Simulation summary

strontium zirconium titanium oxide (Sr₃ZrTi₂O₉) (space group P4/mmm), +2.4% biaxial strain in the (001) plane by rigid-ion Morse (force field) → energy relative to the unstrained cell 14.45 meV/atom, mean in-plane stress, positive in tension 7.082 GPa
NiSb (space group F-43m) by PET-OMat-S (machine-learned potential) → energy relative to the P63/mmc structure 457.6 meV/atom
indium gallium oxide (InGaO₃) (space group R32), -1.5% biaxial strain in the (10-10) plane by CHGNet 0.3.0 (machine-learned potential) → energy relative to the unstrained cell 3.209 meV/atom, mean in-plane stress, positive in tension -2.975 GPa
thortveitite-type yttrium disilicate, +1.5% uniaxial strain along [010], other dimensions held by MACE-MPA-0 (machine-learned potential) → lowest optical phonon at the zone centre (negative if imaginary) 112.7 cm⁻¹
lead tin selenide (Pb₄SnSe₅) (space group I4/mmm) by PET-OMAD-S (machine-learned potential) (remark: without LO-TO splitting) → highest zone-center phonon frequency 134 cm-1; vs measured: Pb0.8Sn0.2Se (alloy, Fm-3m): highest zone-centre phonon = 49 cm⁻¹ (film, 300 K, infrared reflectance)
palladium nickel arsenide (PdNiAs) (space group P6̄2m), +1.2% uniaxial strain along [11-20] by optB88-vdW → volume 14.5 Å³/atom
tetragonal SiS2 (space group I-42d) by PET-OMat-S+D3(BJ) (machine-learned potential) → energy relative to the Ibam structure 2.11 meV/atom
layered perovskite Sr2MoO4 (space group I4/mmm), at 4 GPa by PBEsol → volume 13.5 Å³/atom
NiAs-type nickel bismuthide, +2% uniaxial strain along [0001] by optB88-vdW → density of states within about 0.2 eV of the Fermi level 0.655 states/eV per atom, mean Fermi velocity 6.152 10⁵ m/s, energy relative to the unstrained cell 1.453 meV/atom, uniaxial stress, positive in tension 1.165 GPa
vanadium gallium telluride (V₄GaTe₈) (space group F4̄3m) by SevenNet-0 (machine-learned potential) → shear modulus (Hill average) 11.10 GPa, Young's modulus (Hill average) 26.24 GPa, elastic constant C11 24.27 GPa, elastic constant C12 8.49 GPa, elastic constant C44 13.95 GPa, Poisson's ratio (Hill average) 0.182
tetragonal BaFe2As2 (space group I4/mmm), -1.2% biaxial strain in the (001) plane by LDA → computed band gap 0.00 eV; vs measured: unstrained BaFe2As2 (phase not stated): band gap = 0 eV (a metal, no gap)
VSe2 (space group P-3m1) by PET-OMat-S (machine-learned potential) (remark: doubtful: it includes the strain energy of another functional's geometry) → formation energy -0.67 eV/atom
1T-palladium diselenide by PET-OMat-S (machine-learned potential) (remark: doubtful: it includes the strain energy of another functional's geometry) → energy relative to the Pbca structure -16.62 meV/atom
InYO3 (space group P3m1) by PBE → mean electron effective mass 0.29 m_e
Re₂S₄Cl₅ (space group P1) by HSE06@PBE → largest spin moment on one atom 0.722 μB
titanium indium nitride (Ti₃InN₄) (space group Pm3̄m) by LDA → density 6.566 g/cm³, mean distance to the nearest neighbour 2.150 Å, lattice constant a 4.300 Å, mean distance from the Ti site to its 6 nearest neighbours 2.150 Å